Computed values

Fe2Co3Al in P4/mmm, (110) surface, 6.1 Å film by DFT-PBE → largest single-site spin moment (m_max) 2.830 Bohr magnetons
In₂Al₂P₃As in R3m, neutral point defect V_Al (next to 3 As and 1 P), 32-atom host supercell by DFT-PBE → largest single-site spin moment (m_max) 0.121 Bohr magnetons
VCrP₂Se₈ in C2, sheet, layer count 1 by r2SCAN+rVV10 → largest single-site spin moment (m_max) 2.911 Bohr magnetons
lithium vanadium aluminum oxide Li₂VAlO₄, (100) film, ≈10-Å-thick layer, indices in the ordered crystal's lattice basis by DFT-PBEsol → largest single-site spin moment (m_max) 1.387 Bohr magnetons
cobalt iron oxide CoFe₂O₄ in Fd3̄m by PBE+U → largest single-site spin moment (m_max) 4.149 Bohr magnetons
Mn2BiSbSe4I2 in Cm by DFT-HSE06 → largest single-site spin moment (m_max) 4.478 Bohr magnetons
CoCl2 in P-3m1, sheet, 2 layers by revPBE → largest single-site spin moment (m_max) 2.465 Bohr magnetons
rock-salt CsCl in Fm-3m, S substituting for Cl, 1 in 16 by DFT-PBE (remark: doubtful) → largest single-site spin moment (m_max) 0.500 Bohr magnetons
CdCl2-type NiI₂ in R3̄m, sheet, layer count 1 by DFT-PBEsol (remark: not the ground state) → largest single-site spin moment (m_max) 1.257 Bohr magnetons
(0001) hexagonal Gd₂O₃ surface in P3̄m1, 5.8 Å slab by DFT-PBEsol → largest single-site spin moment (m_max) 6.776 Bohr magnetons
scandium iron oxide ScFeO₃ in R32 by DFT-PBE (remark: not the ground state) → largest single-site spin moment (m_max) 4.020 Bohr magnetons [observed: ScFeO3 (R3c): ordered moment = 3.71 μB (for Fe, roughly, at 5 K)]
chromium chloride CrCl₃ in P3₂12 by DFT (LDA) → largest single-site spin moment (m_max) 2.934 Bohr magnetons [observed: ordered moment = 2.82 μB (for Cr, 4.2 K)]
Co-Fe compound CoFe in P6̄m2, (112̄0) face, 3.6 Å slab by DFT-PBEsol (remark: doubtful) → largest single-site spin moment (m_max) 2.846 Bohr magnetons
potassium iron selenide KFeSe₂ in C2/c by DFT-PBEsol → largest single-site spin moment (m_max) 2.692 Bohr magnetons [observed: ordered moment = 3 μB (powder, for Fe, neutron diffraction)]
stranskiite (CuZn₂As₂O₈), (001) face, 12.6 Å slab by r2SCAN+D3(BJ) → largest single-site spin moment (m_max) 0.682 Bohr magnetons
cuprite (Cu₂O), neutral point defect Fᵢ, 24-atom host supercell by MS2 → largest single-site spin moment (m_max) 0.162 Bohr magnetons